Computed values

DFT (PBEsol) gives an orthorhombic SnSi2Ge3(010) slab (#44) (12.1-Å-thick slab passivated with hydrogen) an electron affinity of 3.61 eV.
DFT (PBE) predicts that a monoclinic YSc2AlN4(010) slab (#12) (4.8 Å thick) has an electron affinity of 2.88 eV.
DFT (PBEsol) predicts that an orthorhombic AgTlSe(010) slab (#62) (9.2 Å thick) has an electron affinity of 3.74 eV.
HSEsol predicts that the (001) facet of monoclinic hafnium titanate (HfTiO4) (#13) (5.1 Å thick) has an electron affinity of 2.60 eV.
In experiments on Gd2O3 (Ia-3), the electron affinity is 2.5 eV. DFT (PBEsol) gives the (0001) surface of hexagonal Gd2O3 (P-3m1) (5.8 Å film) an electron affinity of 2.92 eV.
r2SCAN meta-GGA predicts that a monoclinic ScAlGaN3(010) slab (#15) (4.6 Å thick) has an electron affinity of 3.13 eV.
DFT-LDA gives a free-standing 2D crystal of tetradymite-type Sb2SeTe2 (#166) (2 monolayers) an electron affinity of 4.66 eV.
PBE+D3 gives the (010) surface of Cd2SnO4 (Pbam) (10.1 Å film) an electron affinity of 5.23 eV.
DFT-LDA gives a trigonal Ga2AlAsSb2(11-20) slab (#156) (6.4 Å thick) an electron affinity of 4.92 eV.
As measured, CuGaSe2 (I-42d) has an electron affinity of 4 eV. MS2 predicts that a chalcopyrite copper gallium diselenide(110) slab (7.9 Å thick) has an electron affinity of 3.91 eV.
HSE06@PBE predicts that a rhombohedral PbCdSSe(11-20) slab (#160) (8.3 Å thick) has an electron affinity of 3.34 eV.
Experiment gives Si3N4 (amorphous) an electron affinity of 2 eV. DFT-LDA predicts that a beta-silicon nitride(0001) slab (#176) (4.4 Å thick) has an electron affinity of 4.86 eV.
When CuInSe2 (chalcopyrite, I-42d) is measured, the electron affinity is 4.6 eV (300 K). PBE+D3 predicts that the (100) facet of orthorhombic copper indium diselenide (CuInSe2) (#31) (8.3 Å thick) has an electron affinity of 4.28 eV.
PBE+D3 predicts that a free-standing 2D crystal of monoclinic LiBiCl4 (#12) (3 monolayers) has an electron affinity of 4.38 eV.
DFT (PBEsol) gives a trigonal MgCdS2(11-20) slab (#156) (4.1 Å thick) an electron affinity of 3.54 eV.
vdW-DF-C09 predicts that an orthorhombic Ga2AlAs3(100) slab (#44) (10.2 Å thick) has an electron affinity of 4.16 eV.
WC gives the (110) facet of cubic magnesium silicide (Mg2Si) (#225) (11.2 Å thick) an electron affinity of 3.74 eV.
In the lab, HfO2 (phase not stated) shows an electron affinity of 2.7 eV. WC predicts that the (001) surface of rutile HfO2 (P42/mnm) (8.0 Å film) has an electron affinity of 1.94 eV.
When MgO (Fm-3m) is measured, the electron affinity is 1 eV. DFT (PBEsol) predicts that the (110) surface of MgO (Fm-3m) (8.9 Å film) has an electron affinity of 2.62 eV.
DFT (PBEsol) predicts that a free-standing 2D crystal of Al2TeS (remark: doubtful) has an electron affinity of 3.88 eV.
DFT (PBE) gives a trigonal GeSi2(11-20) slab (#156) (7.9-Å-thick slab passivated with hydrogen) an electron affinity of 3.43 eV.
HSE06@PBE predicts that a sheet of MoSSe (Cm) (4 layers) (remark: doubtful) has an electron affinity of 3.79 eV.
r2SCAN meta-GGA predicts that an orthorhombic SnGe(001) slab (#51) (6.3-Å-thick slab passivated with hydrogen) has an electron affinity of 4.29 eV.
rev-vdW-DF2 predicts that a free-standing 2D crystal of monoclinic GeBiSbTe4 (#10) (2 monolayers) has an electron affinity of 4.39 eV.
HSE06@PBE predicts that the (100) surface of BaTeS2 (P-421m) (10.8 Å film) has an electron affinity of 3.79 eV.
revPBE gives the (10-10) facet of hexagonal cesium cadmium bromide (CsCdBr3) (#194) (20.5 Å thick) an electron affinity of 2.40 eV.
optB86b-vdW gives an alpha-quartz germanium dioxide(0001) slab (#154) (5.8 Å thick) an electron affinity of 6.45 eV.
r2SCAN meta-GGA predicts that a rhombohedral InGaN2(11-20) slab (#160) (10.2 Å thick) has an electron affinity of 4.61 eV.
In experiments on SnSe (orthorhombic (GeS-type, Pnma)), the electron affinity is 4.03 eV ((100) face, photoemission plus optical absorption). HSE06 hybrid DFT gives a NaCl-type tin selenide(001) slab (11.9 Å thick) an electron affinity of 3.50 eV.
DFT-LDA predicts that a hexagonal lanthanum chloride(0001) slab (10.8 Å thick) has an electron affinity of 3.12 eV.
DFT (PBE) predicts that the (11-20) surface of CaZrNP (R3m) (7.1 Å film) has an electron affinity of 2.97 eV.
r²SCAN+SOC gives a rock salt thallium bromide(001) slab (16.9 Å thick) an electron affinity of 3.17 eV.